Computed values

Ca4AsBiO (I4mm, No. 107) by MACE-MPA-0 (machine-learned potential) -> bulk modulus K 45 GPa
hcp copper, (0001) biaxial strain, ε = -0.8% by PBE+D3(BJ) -> D(E) averaged from about 0.2 eV below to about 0.2 eV above EF 0.323 states/eV per atom, Fermi velocity averaged over the Fermi surface 10.01 10⁵ m/s, E(ε) − E(0) 2.061 meV/atom
D023 HfAl3 (I4/mmm), +3% biaxial strain in the (110) plane, other dimensions held by TPSS -> D(E) averaged from about 0.2 eV below to about 0.2 eV above EF 0.285 states/eV per atom
Zr5Si3 (I4/mcm, No. 140) by optB88-vdW (remark: doubtful: it includes the strain energy of another functional's geometry) -> formation enthalpy -0.75 eV per atom; vs expt.: Zr5Si3 (P63/mcm): formation enthalpy -146.7 kcal/mol, or -0.7952 eV/atom (298 K)
GeWS2Te2 (P3m1, No. 156), at the lattice parameters of SnWS2Te2 by rev-vdW-DF2 -> avg. NN distance rNN 2.843 Å, Ge-site bond length averaged over the 12 nearest neighbours 3.299 Å
InBeN (P21/c, No. 14) by HSEsol -> calculated VBM–CBM gap 0.00 eV
ScYN2 (P3m1, No. 156) by PET-MAD-S 1.6 (machine-learned potential) -> Hill shear modulus 49.13 GPa, isotropic Young's modulus in the Voigt–Reuss–Hill (VRH) scheme 129.2 GPa, C11 180.1 GPa, C12 137.3 GPa, C13 84.35 GPa, C33 124.0 GPa
EuTa2Nb4O16 (Amm2) by PBE+U -> lattice parameter a 3.907 Å, b 10.54 Å, length of lattice vector c 14.96 Å
TiAlO3 (P63/mmc, No. 194) by GGA-PBEsol (remark: doubtful: the average over energy may be far from the value at the Fermi level itself, and can even change the other way) -> D(E) averaged from about 0.2 eV below to about 0.2 eV above EF 0.388 states/eV per atom
Re4Se5Te3 (P3m1) by PBE+D3(BJ) (remark: doubtful) -> maximum atom-resolved spin moment 0.221 μB
K2CrO4 (potassium chromate(VI)) (Cmcm, No. 63) by MACE-MPA-0 (machine-learned potential) -> Hill shear modulus 10.01 GPa, isotropic Young's modulus in the Voigt–Reuss–Hill (VRH) scheme 26.43 GPa, ν_VRH 0.320, aggregate compressional wave velocity VP 3.948 km/s, polycrystalline transverse sound velocity 2.030 km/s, elastic Debye temperature θD 253.8 K
PdS (palladium(II) sulfide) (P42/mmc, No. 131) by PET-OMat-S (machine-learned potential) (remark: without LO-TO splitting) -> highest Γ-point phonon frequency 389 cm-1; vs expt.: PdS (tetragonal PdS, P42/m): highest zone-centre phonon 400.1 cm⁻¹ (ceramic, 10 K, Raman scattering)